DFT results

monoclinic rubidium tungstate (Rb₂WO₄) (C2/m) by r2SCAN -> calculated density 4.86 g/cm3, signed distance to the hull of all other phases (positive above) -122 meV/atom, E_coh 5.34 eV atom⁻¹
triclinic Ca₅Al₂Si₃O₁₄ (P1) by r2SCAN -> magnetic moment per atom 0.00 μB per atom
Ni3Cu2Ga (Cmmm) by r2SCAN -> calculated density 9.24 g/cm3, signed distance to the hull of all other phases (positive above) 43 meV/atom, E_coh 4.24 eV atom⁻¹, electronic DOS g(E_F) 0.53 per eV per atom
cubic Cs₂LiSbCl₆ (Fm3̄m) by HSE06 -> theoretical E_g^dir 4.14 eV, theoretical energy gap including spin-orbit interaction 3.57 eV
orthorhombic Ti₃GeC (Cmcm) by r2SCAN -> magnetic moment per atom 0.00 μB per atom
rhombohedral lanthanum orthoferrite, (101̄4) facet by r2SCAN -> surface energy γ 1.08 J/m2
Nd3Ni2Sn7 (Cmmm) by r2SCAN -> bulk elastic modulus 78 GPa
monoclinic TiV₃O₉ (Cc) by r2SCAN+U (remark: the magnetic order is undecided) -> magnetic moment per atom 0.08 μB per atom
rhombohedral AuSiP (R3m), (101̄1) facet by r2SCAN (remark: may be polar) -> surface energy γ 1.14 J/m2
orthorhombic MgAl₂SiN₄ (Pmn2₁) by r2SCAN+rVV10 -> atomic volume 10.5 Å3/atom
triclinic RbHTeO₃ (P1̄) by the RPA on the volume (on r2SCAN's orbitals) -> RPA atomic volume 16.93 Å3/atom
trigonal Mn₂TiO₆ (P3̄1m) by r2SCAN -> magnetic moment per atom 0.00 μB per atom
K3FeO3 (C2/m) by r2SCAN+U -> formation energy -1.64 eV atom⁻¹
Al8Sb7P (F-43m) by HSE06 -> magnetic moment per atom 0.00 μB per atom
rhombohedral Sn₃Se₄ (R3̄m) by r2SCAN+rVV10 -> atomic volume 26.6 Å3/atom
triclinic LiSn(PO₄)(OH) (P1̄) by the RPA on the volume (on r2SCAN's orbitals) -> RPA atomic volume 11.87 Å3/atom
orthorhombic calcium metaniobate (CaNb₂O₆) (Pbcn) by HSE06 -> formation energy -2.97 eV atom⁻¹; vs experiment: formation enthalpy -2664 kJ/mol (powder, 298.15 K)
orthorhombic La₂Ir₅B₄ (Fmmm) by r2SCAN -> formation energy -0.81 eV atom⁻¹
Ti2NbZn (I4/mmm) by r2SCAN -> atomic volume 16.4 Å3/atom
Heusler Rh₂MnPb by r2SCAN -> reaction energy for releasing solid Mn 0.79 eV per Mn atom
monoclinic VB₂O₄ (C2/c), start: r²SCAN by DFT (r2SCAN) -> starting DFT (r2SCAN) gap for G0W0 2.94 eV
orthorhombic Ti₃Bi (Cmcm), (001) facet by r2SCAN -> surface energy γ 1.19 J/m2
Mn5Si3-type Zr₅Si₃ by r2SCAN, harmonic -> lowest zone-centre optical mode frequency calculated with r2SCAN (negative if imaginary) 101 cm⁻¹, highest zone-centre mode frequency from r²SCAN, neglecting LO–TO splitting 366 cm⁻¹, DFT (r2SCAN) frequency of the lowest-lying period-doubling lattice mode (imaginary taken as negative) 76 cm⁻¹, softest unstable phonon frequency calculated with the r2SCAN functional (negative, or 0 if there is none) 0 cm⁻¹, ω_max (r2SCAN) 366 cm⁻¹, centre of gravity of the r²SCAN vibrational density of states 214 cm⁻¹
cubic Li₂PdGa (F4̄3m) by r2SCAN+rVV10 -> calculated density 5.78 g/cm3, signed distance to the hull of all other phases (positive above) -22 meV/atom, E_coh 3.20 eV atom⁻¹, electronic DOS g(E_F) 0.34 per eV per atom